{"formula": "LiBa2CuP2", "sg": "P-6m2", "xc": "GGA-PBEsol", "lowest optical phonon at the zone centre (negative if imaginary) [cm⁻¹]": 67.25, "mean lattice thermal conductivity at 300 K [W/(m K)]": 2.062, "lattice thermal conductivity across the c axis at 300 K [W/(m K)]": 1.968, "lattice thermal conductivity along the c axis at 300 K [W/(m K)]": 2.251, "mean lattice thermal conductivity at 300 K with a single isotope of each element [W/(m K)]": 2.085}
{"formula": "tetragonal AuPt5", "sg": "P4/mmm", "xc": "GGA-PBEsol", "lowest optical phonon at the zone centre (negative if imaginary) [cm⁻¹]": 47.18}
{"formula": "monoclinic VYOSe2", "sg": "C2/m", "xc": "HISS", "volume [Å³/atom]": 18.0}
{"formula": "PuCl3", "sg": "P63/m", "case": "+3% biaxial strain in the (0001) plane", "xc": "GGA-PBEsol", "volume [Å³/atom]": 24.7, "observed": "unstrained PuCl3 (P63/m): volume = 24.99 Å³/atom (diffraction)"}
{"formula": "MnP-type ZrTe", "sg": "Pnma", "xc": "r2SCAN meta-GGA", "lattice constant a [Å]": 7.426, "lattice constant b [Å]": 3.816, "lattice constant c [Å]": 6.997, "density [g/cm³]": 7.332, "mean distance to the nearest neighbour [Å]": 2.883, "mean distance from Te to its 6 nearest neighbours [Å]": 2.978, "observed": "a = 7.391, b = 3.772, c = 6.943 Å (293 K, diffraction, on the paper's own axes)"}
{"formula": "rhombohedral Sn2RbCsO3", "sg": "R-3m", "case": "-2.4% biaxial strain in the (10-10) plane", "xc": "HISS", "calculated smallest direct gap [eV]": 1.862, "energy relative to the unstrained cell [meV/atom]": 5.637, "mean in-plane stress, positive in tension [GPa]": -1.594}
{"formula": "orthorhombic TaSr3N3", "sg": "Cmcm", "xc": "GGA-PBEsol", "calculated smallest direct gap [eV]": 1.212}
{"formula": "K2HgSnSe4", "sg": "I-42m", "case": "+1.5% biaxial strain in the (001) plane", "xc": "HSE06 hybrid DFT", "calculated band gap [eV]": 2.44, "observed": "unstrained K2HgSnSe4 (tetragonal): band gap = 2.01 eV"}
{"formula": "monoclinic Bi3Sr6IBr2", "sg": "C2/m", "xc": "HSE06 hybrid DFT", "lattice constant a [Å]": 8.463, "lattice constant b [Å]": 14.65, "lattice constant c [Å]": 8.145, "density [g/cm³]": 5.047, "mean distance to the nearest neighbour [Å]": 3.332, "β of the conventional cell [°]": 110.3}
{"formula": "tetragonal InPdZr2", "sg": "P4/mmm", "xc": "r2SCAN meta-GGA", "resistivity from phonons at 300 K (in the basal plane) [μΩ cm]": 31.70, "resistivity from phonons at 300 K (along c) [μΩ cm]": 25.30, "electron-phonon coupling constant λ": 0.495, "electrons' mean free path at 300 K [nm]": 5.035}
{"formula": "rhombohedral In2Pt3S2", "sg": "R-3m", "xc": "vdW-DF3-opt1", "remark": "doubtful: it includes the strain energy of another functional's geometry", "formation energy [eV/atom]": -0.45}
{"formula": "Sc2InYN4", "sg": "P2/m", "xc": "N12", "bulk modulus [GPa]": 190}
{"formula": "ScInCdSe3", "sg": "Cmcm", "xc": "GGA-PBEsol", "elastic Debye temperature [K]": 192.7}
{"formula": "monoclinic ordered ZnS0.5Se0.25Te0.25", "sg": "Pm", "case": "+1.6% uniaxial strain along [100], other dimensions held", "xc": "DD-RSH-CAM", "calculated smallest direct gap [eV]": 2.291}
{"formula": "AcHgO6I", "sg": "P312", "xc": "DD-PBE0+SOC", "calculated band gap [eV]": 3.89}
{"formula": "tetragonal Ir2RhNb", "sg": "P4/mmm", "xc": "r2SCAN meta-GGA", "lowest optical phonon at the zone centre (negative if imaginary) [cm⁻¹]": 136.1, "resistivity from phonons at 300 K (in the basal plane) [μΩ cm]": 7.859, "resistivity from phonons at 300 K (along c) [μΩ cm]": 8.328, "electron-phonon coupling constant λ": 0.236, "electrons' mean free path at 300 K [nm]": 17.25}